Calculated properties

monoclinic NaBrO2 (P21/c, No. 14) by r²SCAN → ion-clamped dielectric constant 3.06, lowest Γ-point optical vibrational wavenumber 36 cm⁻¹, max. Gamma-point phonon frequency (incl. LO/TO splitting) 724 cm⁻¹
As4Te3S (C2/c) by r²SCAN → ion-clamped dielectric constant 10.60
K8Li6Be6GeF30 (P3) by r²SCAN → ion-clamped dielectric constant 1.72
NbO2(OCN) (Cm) by r²SCAN → ion-clamped dielectric constant 3.81, wavenumber of the softest optical phonon 100 cm⁻¹, max. Gamma-point phonon frequency (incl. LO/TO splitting) 2388 cm⁻¹, combined spectral width of the hyperbolic regions 712 cm⁻¹
rhombohedral KLaO2 (R-3m, No. 166) by HSE06 → ion-clamped dielectric constant 3.29, wavenumber of the softest optical phonon 87 cm⁻¹, maximum vibrational wavenumber 497 cm⁻¹
monoclinic BiSeCl (C2/m, No. 12) by r²SCAN → ion-clamped dielectric constant 6.56
monoclinic Pr4Sc3Rh5O18 (P21, No. 4) by r²SCAN → ion-clamped dielectric constant 7.91, wavenumber of the softest optical phonon 36 cm⁻¹, max. Gamma-point phonon frequency (incl. LO/TO splitting) 722 cm⁻¹, refractive index for light polarised along the slowest principal axis 2.93, maximum principal value of the scandium Born effective charge tensor 6.12 e
orthorhombic Ca2MgN2 (Cmc21, No. 36) by r²SCAN → ion-clamped dielectric constant 5.59
cubic LiTl2GaF6 (Fm-3m, No. 225) by r²SCAN → ion-clamped dielectric constant 3.04, lowest Γ-point optical vibrational wavenumber 62 cm⁻¹, max. Gamma-point phonon frequency (incl. LO/TO splitting) 496 cm⁻¹
orthorhombic NaMgPO4 (Pnma, No. 62) by r²SCAN → ion-clamped dielectric constant 2.48
wadeite-type K2TiSi3O9 by HSE06 → ion-clamped dielectric constant 2.84, lowest Γ-point optical vibrational wavenumber 82 cm⁻¹, max. Gamma-point phonon frequency (incl. LO/TO splitting) 1178 cm⁻¹
tetragonal Rb2CdF4 (I4/mmm, No. 139) by r²SCAN → ion-clamped dielectric constant 2.16, lowest Γ-point optical vibrational wavenumber 58 cm⁻¹, max. Gamma-point phonon frequency (incl. LO/TO splitting) 467 cm⁻¹
orthorhombic K2TeS2 (Imm2, No. 44) by r²SCAN → ion-clamped dielectric constant 5.06
GeS2 (I-42d) by r²SCAN → ion-clamped dielectric constant 5.32, wavenumber of the softest optical phonon 102 cm⁻¹, max. Gamma-point phonon frequency (incl. LO/TO splitting) 420 cm⁻¹, refractive index for light polarised along the slowest principal axis 2.34, average transverse effective charge of germanium 3.02 e
Ca3Ga3TaSi2O14 (P321) by r²SCAN → ion-clamped dielectric constant 3.28, lowest Γ-point optical vibrational wavenumber 47 cm⁻¹, max. Gamma-point phonon frequency (incl. LO/TO splitting) 1038 cm⁻¹, mean infrared-active phonon frequency 68 cm⁻¹
monoclinic CaMg2GaN3 (Cm, No. 8) by r²SCAN → ion-clamped dielectric constant 5.32, lowest Γ-point optical vibrational wavenumber 86 cm⁻¹, max. Gamma-point phonon frequency (incl. LO/TO splitting) 824 cm⁻¹, mean infrared-active phonon frequency 120 cm⁻¹
tetragonal Zn2GeSiSb4 (I-4, No. 82) by r²SCAN → ion-clamped dielectric constant 16.03
alpha-PbO2-type GeO2 (Pbcn, No. 60) by r²SCAN → ion-clamped dielectric constant 4.11, wavenumber of the softest optical phonon 199 cm⁻¹, max. Gamma-point phonon frequency (incl. LO/TO splitting) 821 cm⁻¹, negative-permittivity bandwidth in the 770–1250 cm⁻¹ range 21 cm⁻¹ [measured: GeO2 (P42/mnm): electronic permittivity 4.4 (along c)]
tetragonal SrLaGaO4 (I4mm, No. 107) by r²SCAN → ion-clamped dielectric constant 4.21, lowest Γ-point optical vibrational wavenumber 100 cm⁻¹, max. Gamma-point phonon frequency (incl. LO/TO splitting) 698 cm⁻¹, frequency of the softest polar mode 100 cm⁻¹, static birefringence Δn(0) 0.87 [measured: SrLaGaO4 (tetragonal, I4/mmm): electronic permittivity 4.54 (along a, infrared reflectance)]
LuOI (P4/nmm) by r²SCAN → ion-clamped dielectric constant 4.61
α-Mg3Sb2 by r²SCAN → ion-clamped dielectric constant 11.27, lowest Γ-point optical vibrational wavenumber 77 cm⁻¹, max. Gamma-point phonon frequency (incl. LO/TO splitting) 266 cm⁻¹
WOCl3 (Immm) by r²SCAN → ion-clamped dielectric constant 4.79, wavenumber of the softest optical phonon -96 cm⁻¹, max. Gamma-point phonon frequency (incl. LO/TO splitting) 794 cm⁻¹, refractive index for light polarised along the slowest principal axis 2.48, maximum principal value of the tungsten Born effective charge tensor 11.83 e
tetragonal NaAgF4 (I4/mcm, No. 140) by HSE06 → ion-clamped dielectric constant 2.40, lowest Γ-point optical vibrational wavenumber 53 cm⁻¹, max. Gamma-point phonon frequency (incl. LO/TO splitting) 642 cm⁻¹
trigonal Cs3V5O14 (P31m, No. 157) by r²SCAN → ion-clamped dielectric constant 3.96, wavenumber of the softest optical phonon 47 cm⁻¹, max. Gamma-point phonon frequency (incl. LO/TO splitting) 1055 cm⁻¹, refractive index for light polarised along the slowest principal axis 2.13, maximum principal value of the vanadium Born effective charge tensor 8.21 e